Simulation summary

Fe in Fm-3m
functional: PBEsol
remark: doubtful
electronic density of states near the Fermi level (within about 0.2 eV): 1.628 states/eV per atom
mean Fermi velocity ⟨vF⟩: 3.744 10⁵ m/s
Hill-averaged shear modulus GH: 191.4 GPa
E_VRH: 478.5 GPa
c11: 472.1 GPa
c12: 242.8 GPa
expt.: Fe (Im-3m): Young's modulus 212 GPa (polycrystal, 293 K, flexural resonance); Fe (α, bcc, Im-3m): shear modulus 84 GPa

C₇Si₆Sn in R3m, +1.2% uniaxial strain parallel to [0001]
functional: PBEsol
V/N: 11.2 Å^3/atom

Mn₄PbSeTe₄ in R3m
functional: r2SCAN
total magnetic moment per atom: 2.00 Bohr magnetons per atom

Bi₂STe₂, freestanding sheet, both in-plane lattice constants changed by +2%
functional: PBE0@PBE
computed min. direct gap: 2.219 eV

AlBN2 in P3m1, at 8 GPa
functional: rev-vdW-DF2
computed min. direct gap: 1.282 eV

ZrNiSi2 in Pmn21, +1.6% biaxial strain in the (001) plane
functional: LDA
V/N: 13.9 Å^3/atom

Hg3Ag3P2 in Pmmm
functional: WC
electronic density of states near the Fermi level (within about 0.2 eV): 0.381 states/eV per atom

Au4In3Sn in Pmm2
functional: PBE
electronic density of states near the Fermi level (within about 0.2 eV): 0.315 states/eV per atom

WZ AlAs, at the lattice parameters of GaAs
functional: PBEsol
average nearest-neighbour interatomic distance: 2.460 Å
mean distance d_avg of the 4 nearest atoms from the Al site: 2.463 Å

HfO₆Sr₂Zr in I4/m
functional: PBE0
computed energy band gap: 6.23 eV

GeRu₄Si₃ in P2₁
functional: HSE06
remark: doubtful: the step to a band edge, which was taken from another method's bands, may not hold here
computed min. direct gap: 0.670 eV

Cd₃Ga₂O₈Sn in Cm
functional: r2SCAN
ρ_calc: 6.714 g/cc
average nearest-neighbour interatomic distance: 2.034 Å
cell length a: 18.50 Å
length of lattice vector b: 3.130 Å
c-axis lattice parameter: 6.266 Å
lattice angle β of the conventional cell: 99.51 degrees

PtNi5Si3 in Amm2, -1.2% biaxial strain in the (001) plane
functional: PBEsol
electronic density of states near the Fermi level (within about 0.2 eV): 0.274 states/eV per atom
strain energy per atom: 2.446 meV per atom
avg. in-plane stress (+ = tension): -2.733 GPa

FeMnNi₆ in Pmm2
functional: MEAM (force field)
V/N: 11.3 Å^3/atom

HfNbO₈Zr₂ in R3̄m
functional: MACE-MPA-0 (machine-learned potential)
V/N: 11.1 Å^3/atom

hexagonal close-packed Ru
functional: PBE
remark: doubtful
electronic density of states near the Fermi level (within about 0.2 eV): 0.812 states/eV per atom

In2GaAlN4 in P3m1
functional: PBEsol
average electron effective mass: 0.09 m_e

BiF₄Rb in R3̄m
functional: LDA
remark: without LO-TO splitting
top zone-centre optical mode: 442 cm^-1

Ga₄SeTe₅ in Cm, at 4 GPa
functional: vdW-DF2
computed energy band gap: 0.00 eV

Ge₂N₈Si₃Sn in C2/m
functional: PBEsol
remark: doubtful
formation energy: -0.43 eV atom⁻¹

Br₆CdSn, freestanding sheet
functional: HSE06
ionization energy: 8.09 eV

In₂O in Pn3̄m
functional: AM05
V/N: 22.1 Å^3/atom

LiC6 in P6/mmm, +3% biaxial strain in the (0001) plane
functional: PBEsol
V/N: 8.9 Å^3/atom

GeP₄Sn₂ in P2₁/m
functional: r2SCAN
ρ_calc: 3.753 g/cc
average nearest-neighbour interatomic distance: 2.421 Å
cell length a: 10.42 Å
length of lattice vector b: 4.023 Å
c-axis lattice parameter: 10.48 Å
lattice angle β of the conventional cell: 119.1 degrees

zinc-blende GaSb
functional: PBEsol
energy relative to wurtzite: -11.60 meV per atom

CsRbAgAsCl6 in F-43m
functional: r2SCAN
hole eff. mass (directional harmonic avg.): 0.392 m_e

BaO₆SnSrTi in Pmmm, at 7.5 GPa
functional: PBE
computed min. direct gap: 2.994 eV

Al₃GaO₆ in Cm, biaxially strained by -1.5% in the (010) plane
functional: r2SCAN
remark: without LO-TO splitting
top zone-centre optical mode: 852 cm^-1

IMn₂P in P3m1
functional: rev-vdW-DF2
electronic density of states near the Fermi level (within about 0.2 eV): 0.466 states/eV per atom
mean Fermi velocity ⟨vF⟩: 1.850 10⁵ m/s
highest spin magnetic moment among all atomic sites: 3.499 Bohr magnetons

Pt₃Ta in Pm3̄m
functional: LDA
formation energy: -0.56 eV atom⁻¹

IrMn₃N in Pm3̄m, biaxially strained by +0.5% in the (001) plane
functional: LAK
remark: doubtful
electronic density of states near the Fermi level (within about 0.2 eV): 1.274 states/eV per atom

Se₂SnZn in Pm
functional: PBE
formation energy: -0.45 eV atom⁻¹